Calculated properties

| crystal | symmetry | system | theory | remark | magnetic moment per atom [μB per atom] | experiment |
|---|---|---|---|---|---|---|
| L10 NiFe | P4/mmm, tetragonal | - | DFT-PBE | - | 1.64 | NiFe (alloy, Fm-3m): saturation moment per atom = 1.64 μB (magnetic induction) |
| MnCoAl2 | - | (110) film, about 8 Å thick | optB86b-vdW | - | 0.65 | - |
| W2CoIr3 | R-3m, rhombohedral | - | DFT-PBEsol | not the ground state | 0.22 | - |
| FePt (iron platinum) | R-3m, rhombohedral | (11-20) surface, 5.4 Å film | DFT-PBE | - | 1.69 | - |
| Rb2OsBr6 | Fm-3m | (111) surface, 6.0 Å film | DFT-r2SCAN | - | 0.22 | - |
| Fe2Ni | P-3m1, trigonal | (10-10) surface, 10.1 Å film | DFT (LDA) | doubtful | 1.85 | - |
| RuFe2Ni3 | P4/mmm, tetragonal | (110) surface, 5.3 Å film | DFT-PBEsol | - | 1.23 | - |
| PdIrCo6 | Pmm2 | - | DFT-r2SCAN | - | 1.48 | - |
| CoTiO3 | R-3 | (0001) surface, 13.8 Å film | WC | - | 0.60 | - |
| Ni | Fm-3m | (311) surface, 5.2 Å film | DFT (LDA) | - | 0.63 | - |
| CoNiCu | I4mm, tetragonal | - | DFT-PBE | - | 0.74 | - |
| Au4CoCuSn2 | I4mm | - | MS2 | - | 0.24 | - |
| FeCoNi | I4mm | (100) surface, 6.1 Å film | DFT-r2SCAN | - | 1.86 | - |
| TiS | - | (11-20) film, about 8 Å thick, with Se for the outermost S | DFT-PBE | - | 0.31 | - |
| RhCo | P-6m2, hexagonal | (11-20) surface, 5.3 Å film | DFT-PBE | - | 1.50 | - |
| CrTaO4 (chromium tantalate) | Pmn2_1, orthorhombic | - | r2SCAN+rVV10 | - | 0.50 | - |